First-principles data

When ordered Mg₀.₄Zn₀.₆Se₀.₈Te₀.₂ (Imm2) is calculated with MACE-MPA-0 (machine-learned potential) (remark: without LO-TO splitting), the highest optical phonon frequency at Γ is 299 cm⁻¹. When LaAu2Cd2 (I4/mmm) is calculated with MACE-MPA-0 (machine-learned potential) (remark: without LO-TO splitting), the highest optical phonon frequency at Γ is 133 cm⁻¹. We ran DFT-PBEsol on lithium gallium nitride (Li₃GaN₂) (Ia3̄) (-3% biaxial strain in the (110) plane, other dimensions held) (remark: without LO-TO splitting) and found that its highest optical phonon frequency at Γ is 792 cm⁻¹. We ran GFN1-xTB (tight binding) on Ge₆O (P3̄1m) (remark: doubtful; without LO-TO splitting) and found that its highest optical phonon frequency at Γ is 176 cm⁻¹. When Au₂O₂Sr (I4₁/amd) is calculated with MACE-MPA-0 (machine-learned potential) (remark: without LO-TO splitting), the highest optical phonon frequency at Γ is 506 cm⁻¹. We ran DFT (LDA) on ordered In₀.₅Sc₀.₅N (P3̄m1) (remark: without LO-TO splitting) and found that its highest optical phonon frequency at Γ is 573 cm⁻¹. When Al₄PdPt₅Sr₂ (Cmmm) is calculated with DFT-PBEsol (remark: without LO-TO splitting), the highest optical phonon frequency at Γ is 403 cm⁻¹. We ran DFT-PBEsol on Ag₆Pt (I4/mmm) (remark: without LO-TO splitting) and found that its highest optical phonon frequency at Γ is 184 cm⁻¹. We ran MACE-MPA-0 (machine-learned potential) on GeMg₂Ni₄Zr (P4/mmm) (remark: without LO-TO splitting) and found that its highest optical phonon frequency at Γ is 307 cm⁻¹. When Mn₂RuV (P4/mmm) is calculated with DFT-PBEsol (remark: not the ground state; without LO-TO splitting), the highest optical phonon frequency at Γ is 314 cm⁻¹. We ran r²SCAN+D3(BJ) on chlorine (Cl) (Cmce) (at 1.5 GPa) (remark: without LO-TO splitting) and found that its highest optical phonon frequency at Γ is 498 cm⁻¹. Experimentally, Cl (Cmce) at ambient pressure has a highest zone-centre phonon of 539 cm⁻¹ (Raman spectroscopy). We ran DFT (r2SCAN) on AuCl₆Cs₂Cu (I4/mmm) (remark: without LO-TO splitting) and found that its highest optical phonon frequency at Γ is 367 cm⁻¹. We ran GFN1-xTB (tight binding) on HgPb₃Te₄ (R3̄m) (remark: without LO-TO splitting) and found that its highest optical phonon frequency at Γ is 174 cm⁻¹. We ran PET-OMat-S (machine-learned potential) on AlPS₂Se₂ (P1) (remark: without LO-TO splitting) and found that its highest optical phonon frequency at Γ is 500 cm⁻¹. We ran DFT-PBEsol on GePt₂SiSr (I4mm) (remark: without LO-TO splitting) and found that its highest optical phonon frequency at Γ is 309 cm⁻¹. We ran PET-OMat-S (machine-learned potential) on Cr₄Ga₃Hf (P4/mmm) (remark: without LO-TO splitting) and found that its highest optical phonon frequency at Γ is 238 cm⁻¹.